Calculated properties

WC run on RhIrFe6Ti8 (I4/mmm) finished: net moment = 0.07 μB per atom
r2SCAN meta-GGA run on SnTe (P63/mmc) finished: density = 6.221 g/cm³, mean distance to the nearest neighbour = 3.210 Å, lattice constant a = 4.393 Å, lattice constant c = 7.867 Å, shortest distance from Sn to another atom = 3.210 Å [observed: SnTe (cubic, Fm-3m): density = 6.5 g/cm³ (298 K)]
r2SCAN meta-GGA run on CoHfLiGe (F-43m) finished: energy of formation = -0.46 eV per atom
SG4 run on CuAuRb2Se2 (C2/m) finished: energy of formation = -0.63 eV per atom
DFT-LDA run on InCaNaF6 (P3) finished: calculated smallest direct gap = 4.422 eV
rMS-RPBEl run on ordered Mo0.5W0.5TlO4 (Immm) finished: density of states within about 0.4 eV of the Fermi level = 0.298 states/eV per atom
HSEsol run on Al4Zr5 (P63/mcm) finished: density of states within about 0.4 eV of the Fermi level = 0.613 states/eV per atom
HSE06 hybrid DFT run on AgAu2InBi2 (P-4m2) (remark: doubtful: it includes the strain energy of another functional's geometry) finished: energy of formation = -0.04 eV per atom
r2SCAN meta-GGA run on GaTa3C2 (P63/mmc) finished: volume = 13.2 Å³ per atom
DFT (PBEsol) run on CuPbAsS4 (I-4), I-4 order with 33% unlike pairs finished: energy of formation = -0.11 eV per atom
r2SCAN meta-GGA run on Al5Ni2Nb (I4/mmm) finished: density of states within about 0.2 eV of the Fermi level = 0.269 states/eV per atom, shear modulus (Hill average) = 97.26 GPa, Young's modulus (Hill average) = 239.6 GPa, elastic constant C11 = 276.2 GPa, elastic constant C12 = 69.63 GPa, elastic constant C13 = 100.3 GPa
SCAN+rVV10 run on SnAgBaNaS4 (I-4) finished: hole mass (harmonic mean over directions) = 1.034 m_e
DFT (PBEsol) run on TiPt (C2/m) finished: volume = 15.3 Å³ per atom [observed: TiPt (Pm-3m): volume = 16.26 Å³/atom (diffraction)]
DFT-LDA run on Al4Au3SrBaAs (Pmm2) finished: volume = 21.0 Å³ per atom
DFT-LDA run on H2VO3 (C2/c), no spin finished: density of states within about 0.4 eV of the Fermi level = 0.335 states/eV per atom
DFT-LDA run on Ru5Mo (Cmmm) finished: density of states within about 0.2 eV of the Fermi level = 1.057 states/eV per atom
DFT (PBEsol) run on Sn2ZnSr (Cmcm), on the lattice of SrAuSn2 finished: calculated band gap = 0.00 eV
r2SCAN+D3(BJ) run on C3H9ClSn (P21/m) (remark: doubtful) finished: hole mass (harmonic mean over directions) = 3.147 m_e
HSE06+D3(BJ) run on C2H3N5O2 (P212121) (remark: doubtful: it includes the strain energy of another functional's geometry) finished: energy of formation = 0.07 eV per atom
DFT-LDA run on α-B, +0.8% biaxial strain in the (11-20) plane finished: hole mass (harmonic mean over directions) = 0.300 m_e [observed: unstrained B (β-rhombohedral, R-3m): hole mass = 1.8 m_e]
r2SCAN meta-GGA run on CoSe (I4/m) finished: density of states within about 0.2 eV of the Fermi level = 0.734 states/eV per atom
HSE06+D3 run on C14H10Br2 (P21/c) finished: calculated smallest direct gap = 4.598 eV, hole mass (harmonic mean over directions) = 4.902 m_e
MACE-MPA-0 (machine-learned potential) run on Al2Cu2AgPt3 (Pmmm) (remark: without LO-TO splitting) finished: top optical phonon = 302 cm⁻¹
HSE12s run on InLi2Gd2 (P4/mbm) finished: net moment = 3.30 μB per atom